Calculated properties

Q: What does LDA give for Sc2InN3 (C2/m)?
A: The calculated bandgap is 1.08 eV.

Q: What does PBEsol give for antiperovskite ZnCo$_{3}$C (FM ordering)?
A: The E$_{form}$ is -0.05 eV per atom.

Q: What does PBEsol give for B2 NdCd (-1% biaxial strain parallel to (110))?
A: The volume per atom is 27.2 Å³ per atom.

Q: What does r²SCAN give for CsLiMoO4 (Cm) (remark: doubtful: it includes the strain energy of another functional's geometry)?
A: The E$_{form}$ is -2.22 eV per atom.

Task: estimate the PBEsol result for K$_{2}$LuAgI$_{6}$ (Fm$\bar{3}$m, No. 225).
Answer: directionally averaged hole effective mass (harmonic mean) 0.459 mₑ

Q: What does SevenNet-l3i5 (machine-learned potential) give for Pb$_{2}$HfTiO$_{6}$ (Amm2, No. 38)?
A: The volume per atom is 14.0 Å³ per atom.

In experiments on K2CaC2O6 (R-3m), the volume is 13.83 Å³/atom (diffraction).
Q: What does PET-OMAD-S (machine-learned potential) give for bütschliite K$_{2}$CaC$_{2}$O$_{6}$?
A: The volume per atom is 13.6 Å³ per atom.

Task: estimate the SevenNet-0 (machine-learned potential) result for In$_{3}$GaSb$_{4}$ (P$\bar{4}$3m, No. 215).
Answer: volume per atom 34.9 Å³ per atom

Q: What does r²SCAN give for Mo2TiCrN4 (P2/m)?
A: The E$_{form}$ is -0.81 eV per atom.

Task: estimate the PBEsol result for PbSiGe2 (P-4m2).
Answer: K$_{0}$ 57 GPa

In the lab, MnRh2Ge (Fm-3m) shows a net moment of 1.16 μB/atom.
Task: estimate the PW91 result for L21 MnRh$_{2}$Ge.
Answer: magnetization M 1.17 μB/atom

Task: estimate the PBE+U result for Ba$_{2}$RuCoO$_{6}$ (P3m1, No. 156).
Answer: maximum local spin moment 2.870 Bohr magnetons